First-principles data

Formula & Space group & System & Functional & E_f [eV per atom] & measured \\
\hline
Cs3H3Pd & P4/mmm, No. 123 & - & r²SCAN & -0.25 & - \\
BaFeLa2S5 & I4/mcm, No. 140 & - & GGA-PBE & -1.79 & - \\
CoFe2Lu & R-3m, No. 166 & - & r²SCAN & -0.14 & - \\
N3NbSr2 & C2/c, No. 15 & - & r²SCAN & -1.29 & - \\
Br2FeY2 & P21/m, No. 11 & - & r2SCAN+rVV10 & -1.10 & - \\
FrMnF3 & P63/mmc & - & r2SCAN+U & -2.96 & - \\
ScCuC & Pnma & - & r²SCAN & -0.19 & - \\
Cr2Fe3Ni9P7 & P-6, No. 174 & - & r²SCAN & -0.49 & - \\
Br4K2Pd & P4/mmm, No. 123 & - & GGA-PBE & -1.19 & formation enthalpy -938.1 kJ/mol (298.15 K, National Bureau of Standards selected thermochemical value) \\
Li2EuSn & Fm-3m & - & r²SCAN & -0.56 & - \\
In2S4Sr & Fddd, No. 70 & - & r²SCAN & -1.29 & - \\
AlO4P & C2, No. 5 & - & r²SCAN & -2.84 & AlO4P (P3221): formation enthalpy -1734 kJ/mol (298.15 K, HF solution calorimetry of Juza et al.) \\
CrFe2Mn & P-3m1, No. 164 & spin-unpolarized & GGA-PBE & 0.13 & - \\
BiF3Lu2O3 & Imm2, No. 44 & - & HSE06 & -3.21 & - \\
Tl2Pt3O4 & I4/mmm & - & rev-vdW-DF2 & -0.20 & - \\
CrLi2Mn3O8 & C2/m, No. 12 & - & r²SCAN & -2.23 & - \\
Be2F6Mn & I4/mmm, No. 139 & - & r2SCAN+U & -3.24 & - \\
Ca3H4Te & P4/mmm & - & r²SCAN & -0.96 & - \\
N2NbTi2 & Immm, No. 71 & - & r²SCAN & -1.50 & - \\
AgSnTe2 & R-3m, No. 166 & - & r²SCAN & -0.20 & - \\
Ba3O12Pa2Pb2 & P4/mmm, No. 123 & - & r²SCAN & -2.78 & - \\
Li4OI2 & I4/mmm & - & GGA-PBE & -1.47 & - \\
BiI4Li5 & C2/m, No. 12 & - & r2SCAN+D4 & -1.13 & - \\
As4Cd2GeSn & I-4, No. 82 & - & r2SCAN+rVV10 & -0.15 & - \\
Mg4N3Na & R-3m, No. 166 & - & r2SCANh & -0.65 & - \\
BiClO2Sr & Cmmm, No. 65 & - & r2SCAN+rVV10 & -2.26 & - \\
LaO4P & P6422, No. 181 & - & GGA-PBE & -3.01 & LaO4P (P21/c): formation enthalpy -1994 kJ/mol (powder, 298 K, oxide melt solution calorimetry) \\
O5S2Ti2Y2 & I4/mmm, No. 139 & - & HSE06 & -3.09 & - \\
FeNaO3 & Pmc21, No. 26 & - & HSE06 & -1.09 & - \\
B2 BrCs & - & - & GGA-PBEsol & -1.78 & formation enthalpy -405.8 kJ/mol (298 K) \\
Bi2S3 & Pnma & - & HSE06+D3 & -0.43 & formation enthalpy -143.1 kJ/mol, or -0.2966 eV/atom (bismuthinite) \\
Ru2TaV & Fm-3m, No. 225 & - & r²SCAN & -0.35 & - \\